Compound; Symmetry; Case; Theory; Remark; Result; lab value
Ba2Sb; I4/mmm; -; PBE; -; density of states within about 0.2 eV of the Fermi level 0.607 states/eV per atom; -
niobium pentoxide; Pbam; (001) plane strained biaxially by -1.5%; r2SCAN; -; volume 16.6 Å³ per atom; unstrained Nb2O5 (C2/c): volume 11.91 Å³/atom (diffraction)
TaCrN2; Pmm2; on the lattice of TaWN2; r2SCAN; -; magnetic moment 0.37 μB per atom; -
Nb2TiVO8; Cm; -2.4% biaxial strain in the (001) plane, other dimensions held; r2SCAN; -; magnetic moment 0.17 μB per atom; -
HgAlInTe2Se2; C2; -; PBE; -; volume 32.0 Å³ per atom; -
K2TaNbO6; C2; -; r2SCAN; doubtful; electron effective mass 2.30 electron masses; -
HfGe4SiN8; C2/m; under uniaxial strain of -2.25% in the [001] direction, other dimensions fixed; HSE06@PBE; -; calculated smallest direct gap 2.297 eV; -
rutile nickel fluoride; -; (001) plane strained biaxially by -1.6%; HSE06; -; magnetic moment 0.00 μB per atom; -
Ce3ZrO8; P4/mmm; initial space group P-4m2; PBE; doubtful: it includes the strain energy of another functional's geometry; energy relative to the P4/mmm structure -0.04 meV/atom; -
VNb2TaO8; P2/m; -1% biaxial strain in the (100) plane; PBE; doubtful; magnetic moment 0.21 μB per atom; -
V3Sb7; Im-3m; -; r2SCAN; -; density of states within about 0.4 eV of the Fermi level 0.781 states/eV per atom; -
NaCl-type scandium monoselenide; -; -; PET-OMat-S (machine-learned potential); -; formation energy -1.58 eV per atom; -
HfTiN2O; Cm; +3.38% [100]/[010] shear strain; PBEsol; doubtful: the cells may differ in a second way, such as a distortion that only some of them made, so their differences needn't come from the stated change; "hole mass (harmonic mean over directions) 0.862 m_e; energy relative to the unstrained cell 3.470 meV/atom"; -
BiAl3O6; Cm; -; PBE; doubtful; hole mass (harmonic mean over directions) 3.304 m_e; -
SrNi2Ge2; I4/mmm; at 3 GPa; AM05; -; volume 16.8 Å³ per atom; -
MoSSe; -; nanosheet, +2% equibiaxial in-plane strain; GLLB-SC; -; calculated band gap 1.62 eV; -
Li3V3ZnO8; C2/m; -; PBE+U; -; formation energy -2.30 eV per atom; -
cubic Mo4GaSe8; -; (110) plane strained biaxially by +2.4%; PBEsol; doubtful; "density of states within about 0.4 eV of the Fermi level 0.339 states/eV per atom; spin polarisation near the Fermi level -19.52 %"; -
gallium selenide; -; nanosheet; SCAN; -; electron affinity 3.60 eV; -
RbK2Ni3F9; P6_3/mmc; -; PBE+U; -; "lattice constant a 5.844 Å; lattice constant c 14.40 Å"; -
Ti2Nb3VN6; P3m1; -; SevenNet-l3i5 (machine-learned potential); without LO-TO splitting; highest zone-center phonon 637 cm⁻¹; -
TiNbGe2; Cmmm; at 7.5 GPa; PBE; -; "density of states within about 0.2 eV of the Fermi level 0.514 states/eV per atom; mean Fermi velocity 4.259 10⁵ m/s"; -
TaFeAs; Pnma; -; PBE; -; formation energy -0.39 eV per atom; -
InGaO3; R3c; (10-10) plane strained biaxially by +2%; r2SCAN; doubtful; hole mass (harmonic mean over directions) 1.481 m_e; -
ordered Sn0.75Ge0.25O2; Cm; -; PBEsol; -; mean distance from the Sn site to its 6 nearest neighbours 2.059 Å; -
Ti3CrN4; Pm-3m; -; PBEsol; -; "lattice constant a 4.175 Å; density 5.740 g/cm³; mean distance to the nearest neighbour 2.088 Å"; -
Al2NP; P3m1; (0001)-plane biaxial strain: +2.4%, cell clamped out of plane; HSE06; -; calculated smallest direct gap 0.299 eV; -
ordered Cd0.25Zn0.75Te; Amm2; uniaxially strained by +1.6% along [001]; PBE; -; volume 31.0 Å³ per atom; -
La2CdGe; Amm2; -; PET-OMAD-S (machine-learned potential); without LO-TO splitting; highest zone-center phonon 146 cm⁻¹; -
scandium aluminate; R3c; -; MACE-MPA-0 (machine-learned potential); -; "shear modulus (Hill average) 102.8 GPa; Young's modulus (Hill average) 259.0 GPa; elastic constant C11 367.6 GPa; elastic constant C12 159.9 GPa; elastic constant C13 91.52 GPa; elastic constant C33 249.0 GPa"; ScAlO3 (perovskite, Pnma): shear modulus 140 GPa (isotropic aggregate value)
γ-TaNO; -; (001) plane strained biaxially by +0.8%; PET-OMAD-S (machine-learned potential); -; "energy relative to the unstrained cell 2.584 meV/atom; mean in-plane stress, positive in tension 3.813 GPa"; -
HfMoN2; P-6m2; at p = 3 GPa; PBEsol; -; "density of states within about 0.2 eV of the Fermi level 0.277 states/eV per atom; mean Fermi velocity 2.552 10⁵ m/s"; -